Computed values

PbSrTi$_2$O$_6$ (Fm-3m) was studied in PBEsol, where its volume equals 12.0 Å³/atom.
SmCo2Al3 (P6/mmm, #191) (+0.5% biaxial strain in the (0001) plane) was studied in WC, where its net moment equals 1.01 μB/atom.
Within vdW-DF-cx, Cs$_5$Cl$_3$Br$_2$ (Cmmm) (remark: without LO-TO splitting) is found to have a top optical phonon of 146 cm-1.
Within r2SCAN, InCrO$_3$ (R3c) (remark: doubtful: it includes the strain energy of another functional's geometry) is found to have an energy of formation of -2.11 eV/atom.
CoPt2Si6 (I4/mmm) (+2.25% shear strain between [100] and [001]) was studied in PBEsol, where its density of states within about 0.2 eV of the Fermi level equals 0.170 states/eV per atom, its energy relative to the unstrained cell equals 1.305 meV/atom and its shear stress equals 1.264 GPa.
lithium chloride (P6$_3$mc) was studied in WC, where its energy of formation equals -1.86 eV/atom. When LiCl (Fm-3m) is measured, the formation enthalpy is -408.5 kJ/mol (compiled standard enthalpy).
Pb2NbZrO6 (Fm-3m) (+1% uniaxial strain along [110]) was studied in PBE, where its density equals 8.135 g/cm³, its mean distance to the nearest neighbour equals 2.207 Å, its shortest distance from Nb to its first shell of neighbours equals 2.021 Å, its longest distance from Nb to its first shell of neighbours equals 2.027 Å and its mean transverse strain equals -0.416 %.
Within PBEsol, Mg2Sn2STe3 (Pmmm) (+4.5% biaxial strain in the (001) plane) is found to have a calculated band gap of 0.00 eV.
TaW$_2$MoC$_4$ (Amm2) was studied in r2SCAN, where its density of states within about 0.2 eV of the Fermi level equals 0.357 states/eV per atom.
Within PBE0@PBE, Mg$_2$Pd$_3$O$_8$ (P6$_3$mc) (+2.25% [1-100]/[0001] shear strain) is found to have a calculated smallest direct gap of 3.216 eV.
Within PBE+D3(BJ), MoVSSe3 (P3m1, #156) (+1% biaxial strain in the (0001) plane) is found to have a density of states within about 0.2 eV of the Fermi level of 0.321 states/eV per atom, a spin polarisation near the Fermi level of -49.58 %, a largest spin moment on one atom of 0.754 μB, an energy relative to the unstrained cell of 2.362 meV/atom and a mean in-plane stress, positive in tension of 2.002 GPa.
Within PET-OMAD-S (machine-learned potential), In$_2$GaAlO$_4$ (P-31m) ((0001) in-plane biaxial strain of -1.5%) is found to have an energy relative to the unstrained cell of 6.615 meV/atom and a mean in-plane stress, positive in tension of -5.969 GPa.
ZrPdCo2Si4 (Pm) (at 8 GPa) was studied in r2SCAN, where its density of states within about 0.2 eV of the Fermi level equals 0.377 states/eV per atom.
SrCaCu2S4 (P4/mmm) was studied in PBE, where its volume equals 21.3 Å³/atom.
Within MACE-MPA-0 (machine-learned potential), TiNbRu2 (P4/mmm) is found to have an energy of formation of -0.46 eV/atom.
Within PBE, a nanosheet of manganese dichloride (constrained to the MgCl$_2$ lattice) is found to have a net moment of 1.67 μB/atom.
monoclinic KO$_3$Cl was studied in HSE06@PBE, where its calculated band gap equals 7.15 eV. Measurements on it find a band gap of 8.0 eV (reflection and photoemission yield spectra).
WTi$_3$O$_8$ (C2/m) ((001) in-plane biaxial strain of +2%) was studied in HSE06, where its net moment equals 0.17 μB/atom.
Within PBEsol, In$_4$AlP$_4$As (Imm2) is found to have a hole mass (harmonic mean over directions) of 0.140 m_e.
Within PBE+D3(BJ), strontium bromide iodide (P4/nmm) is found to have a volume of 37.3 Å³/atom.
tantalum diselenide (P6$_3$/mmc) (at 1 gigapascals) was studied in optB88-vdW, where its density of states within about 0.2 eV of the Fermi level equals 0.829 states/eV per atom.
Within r2SCAN, WRu2 (Fd-3m) (on the lattice of TaRu2) is found to have a density of states within about 0.2 eV of the Fermi level of 1.316 states/eV per atom.
Ni$_4$GeSi$_3$ (Pm) ((001) in-plane biaxial strain of -2.4%) was studied in PBEsol, where its lattice constant a equals 5.059 Å, its lattice constant b equals 3.285 Å, its lattice constant c equals 5.745 Å, its density equals 6.813 g/cm³, its mean distance to the nearest neighbour equals 2.266 Å and its shortest distance from Ni to its first shell of neighbours equals 2.247 Å.
ZrTi$_2$VSi$_4$ (Pmmm) was studied in PET-OMAD-S (machine-learned potential), where its bulk modulus equals 136 GPa.